Q: What does HSE06@PBE give for Cd6Te5Se (#157) ((0001) plane strained biaxially by +0.8%)?
A: The calculated minimum direct band gap is 1.208 eV.

Task: estimate the GGA-PBEsol result for Y4ZnN4O (P-43m).
Answer: calculated minimum direct band gap 0.444 eV

Task: estimate the GGA-PBE result for cubic KNbO3.
Answer: calculated minimum direct band gap 2.173 eV

Q: What does r2SCAN meta-GGA give for Mg2PbZnTe4 (#160)?
A: The calculated minimum direct band gap is 1.794 eV.

Task: estimate the SCAN result for Bi2O2Se (#139) ((110) plane strained biaxially by +1.6%, remaining dimensions unchanged).
Answer: calculated minimum direct band gap 1.542 eV

Task: estimate the GW (G0W0 from PBE) result for SrCaHf2O6 (#123) (under 3 GPa pressure).
Answer: calculated minimum direct band gap 5.532 eV

Task: estimate the GW (G0W0 from PBE) result for Na3AsS4 (I-43m) (on the lattice of Na3PS4).
Answer: calculated minimum direct band gap 3.031 eV

Q: What does HSE06@PBE give for Sr2HfZrO6 (Pmm2)?
A: The calculated minimum direct band gap is 5.744 eV.

Q: What does SCAN give for Y2Sc5GaN8 (#21)?
A: The calculated minimum direct band gap is 0.739 eV.

Task: estimate the HSE06@PBE result for α-SnCN2H5I3 (#38) (under uniaxial strain of +3% in the [010] direction).
Answer: calculated minimum direct band gap 1.268 eV

In experiments on K0.5Bi0.5TiO3 (alloy, P4mm) at ambient pressure, the optical gap is 3.01 eV (ceramic, direct, UV-visible).
Q: What does GW (G0W0 from PBEsol) give for KBiTi2O6 (#123) (under 10 GPa pressure)?
A: The calculated minimum direct band gap is 3.883 eV.

Task: estimate the optB88-vdW result for InAlS3 (#8).
Answer: calculated minimum direct band gap 1.847 eV

Task: estimate the PBEsol0 result for SiGe (#156) (under uniaxial strain of -1.5% in the [1-100] direction).
Answer: calculated minimum direct band gap 1.915 eV

In the lab, Mo2Se3Te (alloy, P63/mmc) shows an optical gap of 1.42 eV (1 layer, photoluminescence peak).
Task: estimate the PBE0 result for Mo2Se3Te (#156).
Answer: calculated minimum direct band gap 2.136 eV

Q: What does HSEsol give for a sheet of Bi2Sb4Te9?
A: The calculated minimum direct band gap is 1.311 eV.

Q: What does HSE03 give for GeSi3O8 (#10) ((010) plane strained biaxially by -2%)?
A: The calculated minimum direct band gap is 6.005 eV.

Q: What does GW (G0W0 from PBE) give for TaNbO5 (#6) (under 12 GPa pressure)?
A: The calculated minimum direct band gap is 4.573 eV.

Q: What does HSE06@PBE give for CaCl2-type CaBr2 (under uniaxial strain of +0.5% in the [010] direction)?
A: The calculated minimum direct band gap is 5.951 eV.

Task: estimate the PW91 result for ZrTi3O8 (#115) ((001) plane strained biaxially by +2.4%).
Answer: calculated minimum direct band gap 2.099 eV

As measured, ZnO (P63mc) has a band gap of 3.37 eV (wurtzite, bulk).
Q: What does B3LYP give for B4 ZnO?
A: The calculated minimum direct band gap is 2.880 eV.

Experiment gives In0.5Ga0.5N (alloy, wurtzite, P63mc) a band gap of 1.75 eV (film, 295 K, optical absorption).
Task: estimate the HSE06@PBE result for InGaN2 (#8) (under uniaxial strain of -0.5% in the [010] direction).
Answer: calculated minimum direct band gap 1.338 eV

Q: What does GGA-PBEsol give for Zr6TiGeO16 (C2)?
A: The calculated minimum direct band gap is 3.625 eV.

Q: What does GW (G0W0 from PBEsol) give for In3GaSe3S (P3m1) (+2.4% biaxial strain in the (0001) plane)?
A: The calculated minimum direct band gap is 0.300 eV.

Q: What does GW (G0W0 from PBEsol) give for Ga4P3As (#38) (under 6 GPa pressure)?
A: The calculated minimum direct band gap is 1.887 eV.